Calculated properties

## GeSn (0001) surface (No. 166), 21.2 Å thick hydrogen-passivated film
PBEsol results
work function: 4.46 eV

## corundum-type Ti2O3 (R-3c), (0001) surface, 4.7 Å film
PBE results
work function: 3.31 eV
lab value: Ti2O3 (R-3c): work function 3.9 eV (single crystal, (10-12) face, UHV cleaved)

## CoGePdSi (001) surface (No. 4), film 14.1 angstroms in thickness
PBEsol results
work function: 4.71 eV

## CoLaSi (100) surface (No. 129), film 6.0 angstroms in thickness
LDA results
work function: 3.13 eV
lab value: CoLaSi (P4/nmm): work function 2.7 eV